Computed values

DFT-r2SCAN predicts that a neutral S vacancy (next to 2 Hf and 1 Mo) in SnHf2MoS8 (space group C2/m) (24-atom cell) has a mean radial shift ⟨Δr⟩ of the defect's first neighbours (negative if inward) of 0.379 angstrom and a largest host-atom relaxation distance of 0.526 angstrom.

r2SCAN+D3(BJ)-ATM gives a neutral zinc monovacancy in rhombohedral Sc4AgZn2Al (space group R-3m) (cell size N_atoms = 32) an average DOS within approximately ±0.4 eV of the Fermi level of 0.736 states/eV per atom.

OFR2 predicts that orthorhombic Mo10B5C (space group F222) (distant pair) has an average DOS within approximately ±0.4 eV of the Fermi level of 0.550 states/eV per atom.

DFT-HSE06 predicts that the (10-10) surface of hexagonal cesium manganese bromide (space group P63/mmc) (d_slab = 19.6 Å) (remark: not the ground state) has a net magnetization of 1.0 μ_B/atom.

DFT-r2SCAN predicts that the (110) surface of Ca2ZnGa6 (space group C2/m) (15.1 Å film) has an average DOS within approximately ±0.2 eV of the Fermi level of 0.328 states/eV per atom.

DFT-r2SCAN gives CrB-type yttrium monosilicide an a-axis lattice constant of 4.285 angstrom, a lattice parameter b of 10.57 angstrom and a lattice parameter c of 3.836 angstrom. Measurements on it find a = 4.25 Å (on the paper's own axes).

DFT-r2SCAN predicts that a (110) thin film of La2AuGe (thickness: approx. 10 Å, indexing: ordered cell) has a workfunction of 2.9 eV.

MGGAC gives cubic Mn8N (space group Fm-3m) an average DOS within approximately ±0.4 eV of the Fermi level of 0.817 states/eV per atom, a spin polarisation in the vicinity of the Fermi level of -44.69 % and a max. atomic spin moment ms of 3.832 μ_B.

DFT-HSE06 gives orthorhombic MgPb2SSe2 (space group Imm2) a calculated Eg of 1.0 eV.

DFT-PBEsol predicts that rhombohedral V3MoO6 (space group R3) has an average DOS within approximately ±0.4 eV of the Fermi level of 0.470 states/eV per atom, a spin polarisation in the vicinity of the Fermi level of 17.23 % and a max. atomic spin moment ms of 1.046 μ_B.

DFT-PBEsol predicts that the (010) surface of orthorhombic Mn2HfWO8 (space group Cmmm) (d_slab = 7.0 Å) (remark: not the ground state) has a max. atomic spin moment ms of 3.297 μ_B.

DFT-HSE06 predicts that a neutral nitrogen monovacancy (site 2 of 3) in trigonal Zr5TiN6 (space group P-3m1) (supercell size: 36 atoms, reference: pure elements) (remark: doubtful: it includes the strain energy of another functional's geometry) has a formation enthalpy of 2.8 eV.

DFT-HSE06 gives the (010) surface of Ge2STe (space group P21/m) (8.0 Å film) a surface energy γ of 0.2 J/m².

DFT-PBEsol gives orthorhombic Co2Pt3 (space group Fmmm) (remark: doubtful: it relaxed to a cell whose proportions differ from the given one's by over 8%) a mean atomic volume of 13 Å³/atom.

PBEsol+DMFT predicts that the (001) surface of tetragonal CrCo4 (space group I4/m) (d_slab = 5.2 Å) has a largest local d moment surviving at long times in the paramagnet of 3.625 μ_B and a max. d-shell μ_inst of 3.875 μ_B.

DFT-r2SCAN gives a lithium-for-zinc substitution in rhombohedral Ca3ZnMnO6 (space group R-3c) (1 out of 4) (remark: not the ground state) a calculated largest energy gap near the Fermi level of 2.555 eV and a calculated E_gap (HOMO-LUMO) of 0.000 eV.

DFT-HSE06 gives the (110) surface of tetragonal Ba2SrMg (space group P4/mmm) (d_slab = 18.3 Å) (remark: doubtful: it includes the strain energy of another functional's geometry) a surface energy γ of 0.4 J/m².

DFT-HSE06 gives LiBa2GaS4 (space group P21/m) a calculated largest energy gap near the Fermi level of 3.106 eV and a calculated E_gap (HOMO-LUMO) of 3.106 eV. In experiments on LiBa2GaS4 (P21/m), the band gap is 3.54 eV (diffuse reflectance).

optB88-vdW gives a neutral indium monovacancy in orthorhombic InAlBSb3 (space group Imm2) (cell size N_atoms = 30) an average DOS within approximately ±0.4 eV of the Fermi level of 0.206 states/eV per atom.

DD-RSH-CAM gives a neutral selenium monovacancy (next to 3 Ca, 2 Ge and 1 Sn) in monoclinic ordered CaSn0.5Ge0.5Se2 (space group P2/m) (cell size N_atoms = 32) a calculated largest energy gap near the Fermi level of 1.232 eV and a calculated E_gap (HOMO-LUMO) of 1.232 eV.

BLYP+D3(BJ) predicts that a silver-for-zinc substitution in triclinic ZnAl2Se3Te (space group P1) (1 out of 5) (remark: doubtful: it includes the strain energy of another functional's geometry) has a substitution energy E_sub of 1.8 eV.

r2SCAN+D3(BJ) predicts that an arsenic-for-nitrogen substitution (site 4 of 4) in rhombohedral ordered Ga0.75Al0.25N (space group R3m) (1 out of 16) has a substitution energy E_sub of 4.8 eV.

SevenNet-l3i5 (machine-learned potential) gives the (010) surface of Ca2AlTaO6 (space group P21/c) (8.1 Å film) a surface energy γ of 1.3 J/m².

r2SCAN+rVV10 predicts that a neutral titanium monovacancy (next to 12 Fe, 3 Pt and 1 Ti) in trigonal Ti3Fe8Pt (space group P3m1) (supercell size: 36 atoms, reference: pure elements) (remark: doubtful: it includes the strain energy of another functional's geometry) has a formation enthalpy of 3.8 eV.

DFT (LDA) gives a boron-for-carbon substitution (next to 3 Nb and 2 Ta) in hexagonal ordered Ta0.5Nb0.5C (space group P-6m2) (1 out of 16) (remark: doubtful) an average DOS within approximately ±0.4 eV of the Fermi level of 0.384 states/eV per atom.

HSEsol predicts that the (010) surface of orthorhombic SrAu3Sn3 (space group Pmmn) (d_slab = 11.2 Å) has a workfunction of 4.0 eV.

MACE-MPA-0 (machine-learned potential) predicts that a neutral molybdenum antisite on the aluminum site in trigonal AlMoCN (space group P3m1) (supercell size: 36 atoms, reference: pure elements) has a formation enthalpy of 2.2 eV.

DFT-r2SCAN gives an atomically thin sheet of rhombohedral platinum diselenide (space group R-3m) (5L) a CBM depth below vacuum of 4.7 eV.

DFT-HSE06 predicts that trigonal Ta2NbSiC4 (space group P3m1) has an average DOS within approximately ±0.2 eV of the Fermi level of 0.388 states/eV per atom.

DFT-r2SCAN predicts that Sn substituting for In in TaCo2In (space group Fm-3m) (25% Sn) has an average DOS within approximately ±0.4 eV of the Fermi level of 0.151 states/eV per atom, a spin polarisation in the vicinity of the Fermi level of 90.51 %, a total magnetic moment per cell of 9 μ_B and a max. atomic spin moment ms of 1.271 μ_B.

r2SCAN+SOC gives tetragonal V2Te (space group P4/nmm) an average DOS within approximately ±0.4 eV of the Fermi level of 0.764 states/eV per atom.

PBEsol+U gives a vanadium-for-hafnium substitution in monoclinic Hf2MoO6 (space group C2/m) (dopant: V, 12.5%) a total magnetic moment per cell of 9 μ_B and a max. atomic spin moment ms of 1.949 μ_B.